Dy3FeGaSe7 (P63): theory against experiment

Lattice constant a
- calculated, DFT (PBE): 10.04 Å
- lab: 9.996 Å (293 K, X-ray diffraction)

Lattice constant c
- calculated, DFT (PBE): 6.462 Å
- lab: 6.398 Å (293 K, diffraction)

Volume
- calculated, DFT (r2SCAN): 23.35 Å³/atom
- calculated, DFT (PBE): 23.52 Å³/atom
- lab: 23.07 Å³/atom (293 K, diffraction)